When h-BN (P6₃/mmc) (-2.4% strain along the [0001] axis, no transverse cell relaxation) is calculated with PBE0@PBE, the theoretical band gap is 5.3 eV. Experiment gives unstrained BN (hexagonal, P63/mmc) a band gap of 6.4 eV (approximate). When NaFeF₃ (Cmcm) (opposite spins on successive (001) layers) is calculated with DFT-PBEsol, the largest spin moment on one atom is 3.379 μB and the energy relative to the ferromagnetic start is -19.54 meV per Fe atom. When NaFeF3 (Pnma) is measured, the ordered moment is 4.25 μB (for Fe, at 2 K, by neutron diffraction, on a powder). When K₃TaNb₂O₉ (Cm) (under biaxial strain of +3% in the (001) plane, other dimensions fixed) is calculated with DFT-PBEsol (remark: doubtful), the hole mass (harmonic mean over directions) is 1.692 m_e. We ran PET-OMat-S (machine-learned potential) on Ru₃Ge (Pm3̄m) and found that its formation energy is 0.2 eV per atom. We ran PBE+D3(BJ) on TlInTe₅ (C2) (remark: doubtful: the gap is so narrow that the bands may be inverted) and found that its hole mass (harmonic mean over directions) is 0.204 m_e. We ran DFT-PBE on TmCo12B6 (R-3m) and found that its volume is 10 Å³ per atom. We ran DFT-PBEsol on SnGe₅Si₂ (P3m1) (ordered P3m1 structure with 30% unlike-atom pairs) and found that its energy relative to the P3m1 order with 20% unlike pairs is 0.746 meV/atom. When β-GaS (under biaxial strain of +3% in the (0001) plane, other dimensions fixed) is calculated with GW (G₀W₀@PBE), the theoretical band gap is 2.1 eV. Experiment gives unstrained GaS (P63/mmc) a band gap of 2.4 eV (approximate). When In3GaSb4 (Cm) is calculated with DFT-r2SCAN, the volume is 34 Å³ per atom. We ran HSE06@PBE on GaAlO₃ (R3̄) and found that its theoretical band gap is 5.5 eV. Measurements on GaAlO3 (alloy, R-3c) find a band gap of 6.45 eV (film, XPS energy-loss onset). We ran DFT-r2SCAN on Pt₂SSe₃ (P2/m) (uniaxial strain ∥ [010]: -4.5%) and found that its theoretical band gap is 0.0 eV. When NiSe (Fm3̄m) is calculated with PET-OMAD-S (machine-learned potential), the volume is 15 Å³ per atom. Measurements on NiSe (P63/mmc) find a volume of 15.55 Å³/atom (diffraction).